{"formula": "Na2AcLuSe4", "sg": "#10", "xc": "r2SCAN", "remark": "doubtful", "electron band mass [mₑ]": 0.50}
{"formula": "FrLuSe2", "sg": "#166", "case": "-0.8% biaxial strain in the (10-10) plane", "xc": "r2SCAN", "theoretical bandgap [eV]": 2.13}
{"formula": "AlLa2Y", "sg": "#123", "case": "on the lattice of MgLa2Y", "xc": "HSE06", "density of states within about 0.2 eV of the Fermi energy [states/eV per atom]": 1.293, "average v_F [10⁵ m/s]": 3.097}
{"formula": "ZnHfS2O", "sg": "#9", "xc": "MACE-MPA-0 (machine-learned potential)", "incompressibility [GPa]": 99}
{"formula": "ZrRhAs", "sg": "F-43m", "xc": "PET-OMat-S (machine-learned potential)", "remark": "without LO-TO splitting", "maximum zone-center phonon frequency (no LO-TO splitting) [cm^-1]": 216}
{"formula": "Nb2BC", "sg": "#38", "xc": "WC", "formation energy per atom [eV per atom]": -0.42}
{"formula": "Sc3InGa2N6", "sg": "#156", "xc": "HSE06", "theoretical direct gap E_g,dir [eV]": 2.147}
{"formula": "K2ThBr6", "sg": "#162", "case": "+1% uniaxial strain along [11-20]", "xc": "r2SCAN+rVV10+SOC", "cell volume per atom [Å^3/atom]": 39.5}
{"formula": "CuSc4AlTe8", "sg": "P-42m", "case": "on the lattice of CuIn4AlTe8", "xc": "HSE06", "theoretical bandgap [eV]": 1.75}
{"formula": "CaCd2ZnTe4", "sg": "#160", "xc": "PBEsol", "electron band mass [mₑ]": 0.09}
{"formula": "ordered In0.5Ga0.5P0.5Sb0.25As0.25", "sg": "#3", "xc": "MACE-MPA-0 (machine-learned potential)", "G_Hill [GPa]": 26.83, "Hill-averaged Young's modulus [GPa]": 69.84, "highest phonon frequency at q = 0 for the cell used in the calculation [cm^-1]": 307.0, "enthalpy of mixing ΔH_mix from the P2221 end members InGaPAs and InGaPSb [meV atom⁻¹]": 9.779, "Voigt-Reuss-Hill Poisson ratio ν_VRH": 0.302, "Vickers hardness predicted by an empirical model [GPa]": 4.051}
{"formula": "RbBiTe2", "sg": "R-3m", "xc": "PBEsol", "C13 [GPa]": 19.05, "C33 [GPa]": 43.93, "C44 [GPa]": 18.42, "Voigt-Reuss-Hill Poisson ratio ν_VRH": 0.268, "polycrystalline longitudinal sound velocity [km/s]": 2.804, "transverse sound velocity v_t of the polycrystalline aggregate [km/s]": 1.578}
{"formula": "Na2YAgI5Br", "sg": "P1", "xc": "PBEsol", "G_Hill [GPa]": 4.31, "Hill-averaged Young's modulus [GPa]": 11.54, "highest phonon frequency at q = 0 for the cell used in the calculation [cm^-1]": 191.4, "Voigt-Reuss-Hill Poisson ratio ν_VRH": 0.339, "polycrystalline longitudinal sound velocity [km/s]": 2.015, "transverse sound velocity v_t of the polycrystalline aggregate [km/s]": 0.996}
{"formula": "CdAg2VS4", "sg": "#82", "xc": "AM05", "magnetic moment [μB/atom]": 0.13}
{"formula": "ordered AlP0.5Sb0.5", "sg": "#26", "xc": "PBEsol", "lowest optical phonon frequency at Γ (imaginary shown as negative) [cm^-1]": 50.26, "average lattice thermal conductivity at 300 K [W m⁻¹ K⁻¹]": 24.16, "average κ_L at 300 K (isotopically pure) [W m⁻¹ K⁻¹]": 24.46}
{"formula": "NaLiS", "sg": "#216", "xc": "PBEsol+D3(BJ)", "lowest optical phonon frequency at Γ (imaginary shown as negative) [cm^-1]": 275.5}
{"formula": "RuSeF", "sg": "#156", "case": "on the lattice of RuSF", "xc": "LDA", "density of states within about 0.2 eV of the Fermi energy [states/eV per atom]": 0.952, "average v_F [10⁵ m/s]": 1.274, "spin polarisation in the vicinity of the Fermi level [%]": -85.68, "maximum site-projected spin moment [μB]": 0.734}
{"formula": "Y3InO", "sg": "#221", "xc": "PBEsol", "incompressibility [GPa]": 90}
{"formula": "ordered Zn0.5Cd0.5S0.25Se0.5Te0.25", "sg": "#8", "xc": "r2SCAN", "remark": "doubtful", "hole conductivity effective mass (directional harmonic mean) [mₑ]": 0.298}
{"formula": "hexagonal lithium peroxide", "xc": "WC", "cell volume per atom [Å^3/atom]": 8.1, "expt.": "volume 8.47 Å³/atom (diffraction)"}
{"formula": "VNO", "sg": "#109", "xc": "PBE0-1/3", "theoretical bandgap [eV]": 2.62}
{"formula": "ordered Cs0.5K0.5BeBr3", "sg": "#8", "case": "+0.75% biaxial strain in the (100) plane", "xc": "PBEsol", "remark": "without LO-TO splitting", "maximum zone-center phonon frequency (no LO-TO splitting) [cm^-1]": 541}
{"formula": "silicon-III", "case": "at 2 GPa", "xc": "rSCAN", "theoretical bandgap [eV]": 0.00, "expt.": "Si (BC8, Ia-3) at ambient pressure: band gap 0.03 eV (direct)"}
{"formula": "LuScSe2BrCl", "sg": "#25", "xc": "LDA", "theoretical direct gap E_g,dir [eV]": 1.398}
{"formula": "CaAg2In", "sg": "#123", "xc": "GAM", "incompressibility [GPa]": 37}
{"formula": "ordered Sc0.25Ga0.5Al0.25N", "sg": "#156", "case": "-1.5% biaxial strain in the (0001) plane", "xc": "PBEsol", "E(ε) − E(0) [meV atom⁻¹]": 6.344, "average in-plane normal stress (+ tensile, − compressive) [GPa]": -5.507}
{"formula": "Zn6Te5S", "sg": "#8", "case": "-1% biaxial strain in the (001) plane", "xc": "HSE06+D3(BJ)", "remark": "without LO-TO splitting", "maximum zone-center phonon frequency (no LO-TO splitting) [cm^-1]": 302}
{"formula": "ordered Rb2S0.5Se0.5", "sg": "#123", "xc": "PET-MAD-S 1.6 (machine-learned potential)", "lowest optical phonon frequency at Γ (imaginary shown as negative) [cm^-1]": 50.93}
{"formula": "SrCdCu4O6", "sg": "Pmm2", "case": "+2.4% biaxial strain in the (001) plane", "xc": "MACE-MPA-0 (machine-learned potential)", "remark": "without LO-TO splitting", "maximum zone-center phonon frequency (no LO-TO splitting) [cm^-1]": 536}
{"formula": "NaAgLiSb", "sg": "#186", "xc": "HSE06", "formation energy per atom [eV per atom]": -0.42}
{"formula": "K2O", "sg": "P42/mnm", "xc": "r2SCAN", "formation energy per atom [eV per atom]": -1.12, "expt.": "K2O (crIII): formation enthalpy -361.7 kJ/mol (298.15 K)"}
{"formula": "ZrW2MoSi8", "sg": "#47", "xc": "PET-OMat-S (machine-learned potential)", "incompressibility [GPa]": 180}